DFT results

HSE06 gives TiCu2Al (space group Fm-3m) (+1.2% biaxial strain in the (111) plane) a theoretical band gap Eg of 0.00 eV.
SevenNet-0 (machine-learned potential) gives CoPt6Fe5 (space group Cmmm) (at 2.5 GPa) an average volume per atom of 13.6 Å³/atom.
LDA gives Ca2CdO3 (space group No. 71) a Debye temperature from elastic constants of 527.2 K.
MACE-MPA-0 (machine-learned potential) predicts that SrZn2Ga2 (space group No. 129) has an elastic stiffness coefficient c44 of 32.39 GPa, a Poisson's ratio from the Hill-averaged bulk and shear moduli of 0.251, a polycrystalline P-wave velocity of 3.770 km s⁻¹, a S-wave velocity of the polycrystalline material of 2.174 km s⁻¹ and a Debye temperature from elastic constants of 260.7 K.
HSE06 gives Ti6Ge2Pt (space group P-62m) a mean density of states in a window of roughly ±0.2 eV centred on EF of 0.623 states/eV per atom, a Hill-averaged shear modulus GH of 72.67 GPa, a Young's modulus (Voigt–Reuss–Hill average) of 188.0 GPa, an elastic stiffness coefficient c11 of 258.6 GPa, an elastic stiffness coefficient c12 of 104.4 GPa and an elastic stiffness coefficient c13 of 121.7 GPa.
PBEsol predicts that KFeSe2 (space group No. 15) (+1.5% biaxial strain parallel to (001)) (remark: doubtful) has an electron effective mass of 2.22 m_0.
HSE06 gives CeRuBiO (space group P4/nmm) a theoretical band gap Eg of 0.00 eV.
HSE12s predicts that Rb3TaSe3Te (space group No. 36) has a theoretical direct gap Eg,dir of 2.655 eV.
r²SCAN+D3(BJ) gives C7H5Br2NO2 (space group P-1) (-1% uniaxial strain along [001]) a mh* (harmonic average over directions) of 2.755 m_0.
PBEsol predicts that Mn2Fe3Pt5 (space group P4/mmm) (on the lattice of Mn2Fe3Ni5) (remark: doubtful) has an elastic stiffness coefficient c13 of 339.9 GPa, an elastic stiffness coefficient c33 of 722.3 GPa, an elastic stiffness coefficient c44 of 326.8 GPa, a largest on-site spin moment of 1.810 μB, a Poisson's ratio from the Hill-averaged bulk and shear moduli of 0.271 and a polycrystalline P-wave velocity of 6.811 km s⁻¹.
MACE-MPA-0 (machine-learned potential) gives 4H hexagonal metallic silver (+2% uniaxial deformation along [11-20]) an energy difference ΔE with respect to the unstrained lattice of 1.400 meV atom⁻¹ and a tension-positive uniaxial stress of 1.149 GPa.
SevenNet-l3i5 (machine-learned potential) gives Hf4Ir3Au (space group No. 6) a bulk modulus B0 of 135 GPa.
r²SCAN+D3(BJ) predicts that C2H5NO2 (space group No. 1) (at 4 GPa) has an average volume per atom of 6.7 Å³/atom. In the lab, C2H5NO2 (P1) at ambient pressure shows a volume of 7.79 Å³/atom (290 K, diffraction).
r²SCAN+rVV10 predicts that silicon monotelluride (space group No. 36) (-0.75% uniaxial deformation along [001]) has an a of 3.842 Å, a c-axis length of 4.035 Å, a density ρ of 4.524 g/cm³, a mean nearest-neighbour distance of 2.449 Å, a shortest bond length from Te to its first coordination sphere of 2.538 Å and a first-shell Te bond distance (max.) of 2.538 Å.
rVV10 gives Mn3Al2Sn (space group No. 65) a net magnetization of 1.15 Bohr magnetons per atom.
HSE06+D3 gives C30H20 (space group No. 2) an a of 9.254 Å, a cell parameter along the b axis of 10.89 Å, a c-axis length of 10.84 Å, a density ρ of 1.280 g/cm³, a mean nearest-neighbour distance of 1.145 Å and a shortest bond length from H to its first coordination sphere of 1.081 Å.
r²SCAN+rVV10 gives V2WCr2 (space group No. 166) a mean density of states in a window of roughly ±0.2 eV centred on EF of 0.552 states/eV per atom.
r²SCAN predicts that Sc3Ti5N8 (space group No. 166) (-2% uniaxial deformation along [1-100]) has a mean density of states in a window of roughly ±0.4 eV centred on EF of 0.343 states/eV per atom, an energy difference ΔE with respect to the unstrained lattice of 6.117 meV atom⁻¹ and a tension-positive uniaxial stress of -9.366 GPa.
SCAN predicts that LiSrHfNbO6 (space group No. 216) has an enthalpy of formation of -3.22 eV/atom.
SCAN+rVV10 gives ScSn2TaO6 (space group Fm-3m) an enthalpy of formation of -2.47 eV/atom.
PET-OMAD-S (machine-learned potential) gives ordered Ge0.5Sn0.5S0.5Te0.5 (space group No. 11) an enthalpy of formation of -0.26 eV/atom.
r²SCAN predicts that Pb2HgSe2Cl2 (space group No. 12) (in the Pb2HgS2Cl2 lattice) has a mh* (harmonic average over directions) of 0.974 m_0.
HSE06 gives Y5CoHg4 (space group No. 123) (at 2 GPa) a net magnetization of 0.07 Bohr magnetons per atom.
DD-RSH-CAM gives BSiSbN4 (space group No. 146) a theoretical direct gap Eg,dir of 5.294 eV.